Simulation summary

| crystal | symmetry | functional | average volume per atom [Å³/atom] | experimental value |
|---|---|---|---|---|
| Co4HfZrSiGe3 | Amm2 | GGA-PBE | 14.4 | - |
| Mo₂SSe₃ | C2/m | DFT-LDA | 19.1 | - |
| HfTi₃O₈ | Immm | GGA-PBEsol | 10.8 | - |
| LaYO3 | C2/m | MACE-MPA-0+D3(BJ) (machine-learned potential) | 14.9 | - |
| InGaN₂ | P3m1 | PET-OMAD-S (machine-learned potential) | 13.4 | - |
| CoPt₂Si₆ | Immm | PET-OMat-S (machine-learned potential) | 15.1 | - |
| MgCuAl2 | Cmcm | r²SCAN | 16.2 | volume = 16.55 Å³/atom (diffraction) |
| GaAl₅P₂As₄ | Cm | MACE-MPA-0+D3(BJ) (machine-learned potential) | 21.8 | - |
| Nb2SeS3Br4 | Cm | r2SCAN+D3(BJ) | 24.6 | - |
| In₂AlP₃ | I4̄m2 | GGA-PBEsol | 23.6 | - |
| SnSSe | P21/m | PBE+D3 | 25.0 | - |
| Hf3VO8 | Cm | PET-OMat-S+D3(BJ) (machine-learned potential) | 13.9 | - |